First-principles data

Within r2SCAN+U, NiLi4SbO6 in C2 is found to have a net magnetic moment μ of 0.0 μ_B/atom.
CoNaGeO4 in P2/c was studied in DFT (r2SCAN), where its mass per unit volume equals 4.72 g cm⁻³, its decomposition energy (negative if stable) equals 9 meV per atom and its cohesion energy equals 4.75 eV atom⁻¹.
MoMgNaF6 in P4_2nm was studied in r2SCAN+U (remark: the magnetic order is undecided), where its net magnetic moment μ equals 0.3 μ_B/atom.
marcasite-type manganese diantimonide was studied in r2SCAN+rVV10, where its maximum magnetic moment on an individual atom equals 3.75 μB, its saturation magnetisation μ_0M_s equals 0.00 T, its modulus of the electron spin polarization P(E_F) equals 0.0 % and its lowest energy among non-FM spin configurations, referenced to FM equals -61 meV per magnetic atom. In experiments on it, the ordered moment is 2.7 μB (for Mn, 4 K, powder neutron diffraction).
Within r2SCAN+D3, iodine in C2/m is found to have an average volume per atom of 41 Å³ per atom. In experiments on I (Cmce), the volume is 41.15 Å³/atom (100 K, diffraction).
Within DFT (HSE06), rutile iron(II) fluoride in P4_2/mnm is found to have a bandgap of the HSE06 calculation used as input to G0W0 of 3.62 eV.
Np3O7 in P-3m1 was studied in the learned potential PET-OMATPES, at its own relaxed structure and not DFT's, where its MLIP-relaxed volume equals 13.65 Å³ per atom, its E_f (MLIP energies, MLIP-relaxed geometries) equals -3.333 eV atom⁻¹ and its formation energy with respect to competing phases, with relaxations and energies from the same ML interatomic potential equals 131 meV per atom.
Within PBEsol+DMFT at 600 K with U = 12 eV, NiK2Se2 in Ibam (u: 12.0, double counting: following, kelvin: 600) is found to have a proportion of states on the magnetic ions at the poorer edge of the DMFT band gap, defined as 0 if the gap is absent or set by a broad band of 0.0 %.
Within DFT (r2SCAN), Ti2Na2As2O in I4/mmm is found to have a mass per unit volume of 4.06 g cm⁻³, a decomposition energy (negative if stable) of -37 meV per atom and a cohesion energy of 4.31 eV atom⁻¹.
TiKBr3 in Pnma was studied in r2SCAN+rVV10, where its calculated E_g^dir equals 0.86 eV.
Within r2SCAN+rVV10, BeLi2O2 in Amm2 is found to have an average volume per atom of 9 Å³ per atom.
Within DFT (r2SCAN), Os2Ra3NaO9 in P-3m1 is found to have a mass per unit volume of 9.40 g cm⁻³, a cohesion energy of 5.26 eV atom⁻¹ and a Fermi-level density of states of 0.578 per eV per atom.